Computed values

Formula, Space group, System, Method, Remark, Result, measured
molybdenum diselenide, -, "two-dimensional structure, under an in-plane biaxial strain of -1%", PBEsol, -, ⟨d_NN⟩ 2.509 Å; distance between the outermost atomic planes 3.353 Å; minimum first-shell coordination distance d_min of Se 2.509 Å; maximum distance from Se to its first-shell neighbors 2.509 Å, -
SnCO4, "P321, No. 150", -, MACE-MPA-0 (machine-learned potential), -, atomic volume 15 Å^3/atom, -
Ga3AlAs4, "Pmm2, No. 25", constrained to the Ga3AlP4 lattice, LDA, -, calculated band-gap energy 1.2 eV, "Ga0.75Al0.25As (alloy, F-43m): band gap 1.81 eV (film, 300 K, direct, reflectivity)"
PtPdSe2S2, "P21, No. 4", -1.5% axial strain in the [100] direction, LDA, doubtful: it relaxed to a cell whose proportions differ from the given one's by over 8%, "strain energy 1.531 meV per atom; uniaxial stress (+ tensile, − compressive) -1.826 GPa", -
TaWMo, "Fmm2, No. 42", "+3% strain along the [100] axis, no transverse cell relaxation", EAM (force field), -, "strain energy 16.63 meV per atom; uniaxial stress (+ tensile, − compressive) 10.35 GPa", -
BVCSi, "R3m, No. 160", constrained to the BVCGe lattice, LDA, -, ⟨v_F⟩ 1.977 10⁵ m/s, -
Sc3GaN4, "Pmmm, No. 47", -, PBEsol, -, atomic volume 11 Å^3/atom, -
Sc2CoHfGe3, Pnma, -, PBE, -, highest spin magnetic moment among all atomic sites 0.000 Bohr magnetons, -
B2 RuSc, Pm-3m, -, SevenNet-l3i5 (machine-learned potential), -, longitudinal acoustic velocity (polycrystalline average) 5.196 km/s; v_t (polycrystal) 2.388 km/s; θ_D from the mean sound velocity 314.0 K, -
GaAl2B2N5, R3m, -, PBE, -, calculated band-gap energy 2.9 eV, -
La3Ni2B2N3, "I4/mmm, No. 139", "biaxial ε_∥ = +2.4%, (001) plane", PBEsol, -, atomic volume 14 Å^3/atom, unstrained La3Ni2B2N3 (I4/mmm): volume 14.30 Å³/atom (diffraction)
CdHg2Zn2Te5, Imm2, +2.25% uniaxial strain along [100], PET-OMAD-S+D3(BJ) (machine-learned potential), -, minimum optical phonon frequency ω_min at the Γ point (imaginary modes negative) 10.90 cm⁻¹, -
Ruddlesden–Popper Li2SrNb2O7, "Cmcm, No. 63", -, PBEsol, -, maximum distance from Nb to its first-shell neighbors 2.093 Å, -
Fe2CoCu, Cmmm, -, MACE-MPA-0 (machine-learned potential), -, minimum optical phonon frequency ω_min at the Γ point (imaginary modes negative) 113.7 cm⁻¹, -
C15 ZrMo2, -, -, PBEsol, -, melting temperature 2121 K; Poisson's ratio (Voigt–Reuss–Hill average) 0.365; longitudinal acoustic velocity (polycrystalline average) 5.670 km/s; v_t (polycrystal) 2.610 km/s; θ_D from the mean sound velocity 335.1 K, "melting point 1890 °C (incongruent), longitudinal speed of sound 5.733 km/s (polycrystal, 99.3% dense, ultrasonic), transverse speed of sound 2.762 km/s (polycrystal, 99.3% dense, ultrasonic)"
CdSnN2, P-4m2, on the lattice of ZnSnN2, PBE, doubtful, elastic stiffness coefficient c44 46.12 GPa; Poisson's ratio (Voigt–Reuss–Hill average) 0.433; longitudinal acoustic velocity (polycrystalline average) 5.805 km/s; v_t (polycrystal) 1.996 km/s; θ_D from the mean sound velocity 280.9 K, -